DFT-HSE06 predicts that scheelite-type SrWO₄ has a lattice thermal conductivity along a at 300 K by the Boltzmann equation in HSE06 of 2.60 W/(m K), a lattice thermal conductivity along b at 300 K by the Boltzmann equation in HSE06 of 2.60 W/(m K), a lattice thermal conductivity along c at 300 K by the Boltzmann equation in HSE06 of 2.50 W/(m K), a free path beyond which half of the heat is carried at 300 K by the Boltzmann equation in HSE06 of 14.7 nm, a mean lattice thermal conductivity with one isotope of each element at 300 K by the Boltzmann equation in HSE06 of 2.58 W/(m K) and a share of the heat-carrying phonons' scattering that is by four-phonon collisions at 300 K by the Boltzmann equation in HSE06 of 7.4 %. Experimentally, it has a thermal conductivity of 3.133 W/(m K) (in the basal plane, 303.15 K, laser flash diffusivity with DSC specific heat) and a thermal conductivity of 2.948 W/(m K) (scheelite, along c). DFT-HSE06 predicts that MgHgZn₂S₄ (No. 121) has a lattice thermal conductivity along a at 300 K by the Boltzmann equation in HSE06 of 5.13 W/(m K), a lattice thermal conductivity along b at 300 K by the Boltzmann equation in HSE06 of 5.13 W/(m K), a lattice thermal conductivity along c at 300 K by the Boltzmann equation in HSE06 of 4.38 W/(m K), a free path beyond which half of the heat is carried at 300 K by the Boltzmann equation in HSE06 of 164.1 nm, a mean lattice thermal conductivity with one isotope of each element at 300 K by the Boltzmann equation in HSE06 of 4.98 W/(m K) and a share of the heat-carrying phonons' scattering that is by four-phonon collisions at 300 K by the Boltzmann equation in HSE06 of 20.6 %.